Computed values

formula	symmetry	case	theory	remark	result	lab value
gas-phase dissociation P(OMe)2⁺ → P(OMe) + OCH3⁺ (rearranged)	-	-	ωB97M-V//ωB97X-D3(BJ)	not checked against measurements	dissociation energy at 0 K 4.44 eV	-
gaseous TaOF	-	name: fluorooxotantalum	PBE0-D3(BJ)//ωB97X-D3(BJ)	not checked against measurements; lacks the spin-orbit correction	anion vertical detachment energy 1.67 eV	-
clean (0001) surface of β-Si3N4	-	surface Si atom (bonded to 3 N, and to Cl of the adsorbate; 0.2 Å below the adsorbate-free surface's top heavy atom) beside reacted BCl3 (split into BCl2 (on N and Si) and Cl (on Si)), coverage = 0.67/nm2	r²SCAN on r²SCAN+rVV10 geometries	the surface is metastable, as it has a lower form; other products may be lower	Bader charge of Si (ground state) 3.04 e; Bader charge of Si (with the core hole, counting its charge) 2.86 e	-
a-InGaZnO (In:Ga:Zn = 1:1:4)	-	O atom (bonded to 2 In and 1 Zn; 3.03 Å from the defect) at an O vacancy holding one H (charge +1; as H on metal; the missing O was bonded to 1 In, 1 Ga and 1 Zn; nearest metals In at 1.8 Å, Zn at 2.5 Å, Ga at 2.6 Å, In at 3.2 Å and Zn at 3.4 Å)	HSE06 on r²SCAN geometries	such values missed their lab check; a learned potential made the glass	quadrupole coupling C_Q of ¹⁷O 4.34 MHz	-
Co	P63/mmc	cleavage through a sheet of Mg on Co sites in the (0001) plane, 4.78 Mg per nm² or 1 per 4 primitive cells of the plane, neutral cell, cut between atomic planes 1.98 Å apart	r²SCAN+rVV10 on rescaled PBEsol geometries	the same calculation in PBEsol missed its lab check	change in the relaxed work of separation per Mg atom (its segregation energy from the crystal to the new surface, negative if it embrittles) -1.68 eV; relative change in the relaxed work of separation (from the pure crystal's) -25.1 %	-
Si dangling bond (backed by two Si and one O) with added H near the interface of HfO2/SiO2 on Si(001) (model 2)	-	0.6 Å below the upper SiO2/Si(001) interface (interface 1), in the Si	hybrid DFT (HSE06)	one site in one model	net spin moment (charge state 0) 0.00 μB	-
AlAs	F-43m	antiphase domain boundary on (112), rigidly shifted along the boundary plane from the ideal structure, averaged over two inequivalent boundaries	PBEsol on r²SCAN geometries	not checked against measurements; the two boundaries charge each other, so it depends on their spacing	fault energy 1079 mJ/m²	-
gaseous Ga(C5Me5)Me	-	name: methyl(pentamethylcyclopentadienyl)gallium	B2GP-PLYP-D3(BJ)//ωB97X-D3(BJ)	not checked against measurements	vertical ionization energy 5.80 eV; adiabatic ionization energy 4.81 eV; vertical electron affinity 0.59 eV; adiabatic electron affinity (the anion is rearranged) 1.45 eV; anion vertical detachment energy (the anion is rearranged) 2.17 eV	-
Au2PbP2	Cmcm	r²SCAN meta-GGA geometry, axes labelled b, c, a from longest to shortest	DFT (r2SCAN)	-	mean Fermi velocity 8.27 ×10⁵ m/s	-
a free-standing (100) film of 6 cation layers cut from monoclinic (P21/c) Hf0.5Zr0.5O2	-	Hf and Zr in alternate planes, with 1 H2O taken up on each face per 27 Å² cell	r²SCAN+rVV10	not checked against measurements	surface stress along the cell's 5.21 Å edge (positive if tensile) 0.92 N/m; surface stress perpendicular to the cell's 5.21 Å edge (positive if tensile) -0.10 N/m; magnitude of the shear surface stress along the cell's 5.21 Å edge 0.03 N/m	-
second reaction intermediate (IM2) in the aqueous-phase Si–Ge scission of the SiGe model cluster Si(GeH3)F2-GeH3 by HF	-	3 further explicit waters, etchant at 1 mol/L, associative path; at this point: with the bond broken and a new group on the center	B3LYP-D4/C-PCM	-	Si-Ge distance (bond to the leaving group) 4.826 Å	-
a-InGaZnO4 obtained at a quenching rate of 270 K ps⁻¹	-	metal with a share of the trapped electrons at an O vacancy holding one H (charge -1; with two electrons trapped on metals)	HSE06 on r²SCAN geometries	such values missed their lab check; a learned potential made the glass; most sites may ionize in a larger cell; some sites include a lasting rearrangement of the glass; most sites are probably less stable than at charge +1	size of the quadrupole coupling C_Q of ⁷¹Ga (mean over 4 sites where that is Ga) 20.4 MHz; size of the quadrupole coupling C_Q of ⁷¹Ga (lowest of 4 sites where that is Ga) 18.4 MHz; size of the quadrupole coupling C_Q of ⁷¹Ga (highest of 4 sites where that is Ga) 25.0 MHz; scatter (1σ) of the size of the quadrupole coupling C_Q of ⁷¹Ga (over 4 sites where that is Ga) 3.1 MHz	-
fluorinated α-Al2O3(0001), with 10.2 F per nm²	-	reaction Al* + 3 F* + 3 SiI4(g) → Al vacancy + AlI3(g) + 3 SiFI3(g) at a top Al atom (originally bonded to 3 F and 3 O), in a rebuilt form of the surface, 1.37 nm² cell	ωB97M-V//r²SCAN+rVV10	r2SCAN+rVV10 missed its lab check on which materials etch; the starting site has a lower form; the surface has many rebuilt forms, and lower ones may exist	overall reaction energy per atom removed 3.82 eV	-
pristine (111) face of Cu2O	-	ordered monolayer of the alcohol C10H5F17O (R-OH → RO* + H*, R = 1H,1H,2H,2H-perfluorodecyl, H* on a surface anion)	rev-vdW-DF2	not checked against measurements; a non-stoichiometric surface may be more stable; a small difference, which magnifies errors; at one density or more, protons moved, so the layer isn't quite the equation's product; at one density or more, includes a rearrangement of the surface; at one density or more, the reference surface relaxed to a lower form	reaction energy per added molecule (on going from 1.61 to 2.15 per nm², negative if favourable) -1.6 eV	-
Y2Ni3Si5	Ibam	c < a < b setting	DFT (r2SCAN)	-	lattice constant a 9.553 Å; lattice constant b 11.058 Å; lattice constant c 5.634 Å	a = 9.565, b = 11.128, c = 5.645 Å (X-ray diffraction, on the paper's own axes)
dissociative electron capture by gaseous MoO2ClI to give MoO2Cl⁻ and atomic iodine	-	-	ωB97M-V//ωB97X-D3(BJ)	not checked against measurements; unsure, as CCSD(T) disagrees; a ground state's spin is unsure	thermochemical threshold energy at 0 K 0.07 eV	-
Si-N bond-breaking reaction in wet etching of silicon nitride by aqueous F⁻ (cluster model Si(NHSiH3)2(NH2)-NHSiH3)	-	explicit solvation by 3 further H2O, 1 mol dm⁻³ etchant, by an associative mechanism	r²SCAN-D4/SMD//B3LYP-D4	this method missed its lab check	Gibbs energy of the reactant complex relative to the separated reactants (25 °C) 15.1 kJ/mol; Gibbs energy of the first transition state relative to the separated reactants (Si-F forms, 25 °C) 46.8 kJ/mol; Gibbs energy of the first intermediate relative to the separated reactants (adduct, 25 °C) 32.3 kJ/mol; Gibbs energy of the second transition state relative to the separated reactants (H transfer, 25 °C) 53.7 kJ/mol; Gibbs energy of the second intermediate relative to the separated reactants (adduct, 25 °C) 56.8 kJ/mol; Gibbs energy of the third transition state relative to the separated reactants (Si-N breaks, 25 °C) 69.8 kJ/mol	-
NiAl	Pm-3m	Ni lattice sites left vacant at random, concentration 24% on the nickel sublattice, 11.8 per 100 sites overall	DFT (PBEsol)	-	typical distance from Ni to the nearest Ni 2.76 Å; typical distance from Ni to the nearest Al 2.43 Å; typical distance from Al to the nearest Al 2.74 Å	-
SiH4 adsorbed on bare W(110)	-	coverage 0.88 per nm², intact	RPBE	partly dissociated, with a bond stretched by over 18%; at best metastable, as a reacted form is lower in r2SCAN+rVV10	shortest bond from adsorbate Si to surface W 2.53 Å	-
a free-standing (100) film of 6 cation layers cut from antipolar orthorhombic (Pbca) ZrO2	-	indexed on a 10.1 × 5.3 × 5.1 Å cell, with 1 HCl taken up on each face per 27 Å² cell	one-shot HSE06 on r²SCAN+rVV10 orbitals and geometries	this method missed its lab check; sensitive to the arrangement of H; the k-mesh can miss a band edge	ionisation energy (from the bulk band edge, mean of both faces) 9.16 eV	-
[11-2] symmetric tilt GB Σ21(4-21) of FCC copper	-	-	DFT (r2SCAN)	not checked against measurements	work of separation 2.93 J/m²	-
H-terminated Si(100)-(2×1), one H per surface dimer atom	-	reaction Si-H* + Ru(cymene)(chd) → Si-Ru(cymene)(chd·H)* (Ru(cymene)(chd) = (1,3-cyclohexadiene)(p-cymene)ruthenium), surface cell area 1.18 nm², p = 10 Pa	transition-state theory on HSE06-D3(BJ)//r²SCAN+rVV10	r2SCAN+rVV10 missed its lab check on sticking probabilities; a lower path may exist; crowded by its periodic images; the saddle covers only part of the step; with estimated vibrations	Arrhenius activation energy of the reaction from the adsorbed state (250 °C) 1.61 eV; log10 of the rate constant of the reaction from the adsorbed state in s⁻¹ (250 °C) -2.2; log10 of the forward rate per site in s⁻¹, ignoring the reverse reaction (250 °C) -8.4	-
aqueous-phase ligand exchange between [VF3(H2O)3] and F⁻ yielding [VF4(H2O)2]⁻ + H2O	-	-	r²SCAN-D4/SMD//B3LYP-D4 with 12 explicit outer waters	the same calculation in ωB97M-V/SMD missed its lab check; the method's mean absolute error on like measurements is 1.9 log units	log10 of the binding constant at 25 °C 1.2	-
isolated neutral V–Br diatomic system	-	lowest potential curve found, separated-atom asymptote set to zero	scalar-relativistic r²SCAN	not checked against measurements; r2SCAN's free V atom has a configuration that isn't the lowest in CCSD(T)	interaction energy (1.5 Å apart) 11.54 eV; interaction energy (1.6 Å apart) 6.072 eV; interaction energy (1.8 Å apart) -0.155 eV; interaction energy (2 Å apart) -2.845 eV	-
contact between two silicon-terminated (111) faces of fluorite-phase NiSi2 with 8 chlorine atoms per square nanometer in between	-	stack given from the bottom upwards, close-packed rows parallel, two leads in alignment	RPBE	the same calculation in r2SCAN missed its lab check; an idealized interface; a small or negative work is unsure	work of separation (at the weakest cut) -0.06 J/m²	-
solid Mo2(C8H18N2)3 (C8H18N2 has SMILES CC(C)[N-]CC[N-]C(C)C)	-	molecular solid crystallizing in C2/c, primitive cell containing 2 formula units	r²SCAN-D4//rev-vdW-DF2	the same calculation in rev-vdW-DF2 missed its lab check on differences between like compounds	static sublimation energy (no vibrations) 129.9 kJ/mol; sublimation enthalpy at 298 K (estimated as the static energy minus 2RT) 124.9 kJ/mol; D4 dispersion part of the static sublimation energy 96.8 kJ/mol	-
a-InGaZnO (In:Ga:Zn = 2:1:1)	-	In atom (bonded to 5 O; 2.94 Å from the defect) at an O vacancy holding two H (charge +2; as one H on metal and a hydroxyl; the missing O was bonded to 1 In, 1 Ga and 1 Zn; nearest metals Ga at 1.8 Å, Zn at 2.1 Å, In at 2.1 Å, Ga at 3.0 Å and Zn at 3.6 Å)	HSE06 on r²SCAN geometries	such values missed their lab check, which had only other elements; a learned potential made the glass; includes a lasting rearrangement of the glass	quadrupole coupling C_Q of ¹¹⁵In -259 MHz	-
zinc-blende indium arsenide	F-43m, no. 216	Br at the As position, dopant-favourable growth limit, (Δμ_Br, Δμ_As) = (-1.27, -0.52) eV with respect to the elements	r²SCAN+rVV10 with HSE06 band edges	not checked against measurements	formation energy with Fermi level at valence band top (charge +2) -0.07 eV; formation energy with Fermi level in mid gap 0.35 eV	-
amorphous In-Ga-Zn oxide (In:Ga:Zn = 1:4:1)	-	O atom (bonded to 1 In and 2 Ga; 3.20 Å from the defect) at an O vacancy (charge 0; the missing O was bonded to 3 Ga; nearest metals Ga at 1.5 Å, Ga at 1.7 Å, Ga at 2.3 Å, Ga at 3.1 Å and Zn at 3.1 Å)	DFT (r2SCAN)	not checked against measurements; a learned potential made the glass; with the core hole its sign may differ	initial-state O 1s binding-energy shift (relative to its element's mean in the defect-free film) 0.23 eV; initial-state O 1s binding-energy shift (relative to the same atom without the defect) -0.25 eV	-
wurtzite AlN doped with 16.7% Lu on the cation sites	-	(0001) film, +1% biaxial strain, one Al40Lu8N48 SQS	DFT (r2SCAN)	the same calculation in r2SCAN+rVV10 missed its lab check	electromechanical coupling kt² 13.5 %	-
gas-phase dissociative electron attachment e⁻ + GeMeCl → GeMe + Cl⁻	-	-	B2GP-PLYP-D3(BJ)//ωB97X-D3(BJ)	not checked against measurements	thermochemical threshold energy at 0 K 0.63 eV	-
SiO2 on Si(001) (model 3)	-	Si atom (bonded to 1 O at 1.64 Å and 3 Si at 2.33 to 2.35 Å; 2.9 Å from the defect's centre; 2.4 Å into the Si from the interface) at a regular Si-Si bond with added F (charge -1; 0.4 Å into the Si from the interface) in a stack	HSE06 ΔSCF	atoms' shifts narrowly missed their lab check; one small model of the interface; the passivant doesn't stay bonded at the defect; the named bond stays whole, and another breaks; the frozen core made Si's shifts 12% too large in test molecules	core-level Si 2p binding-energy shift (relative to the same atom without the defect) -0.32 eV	-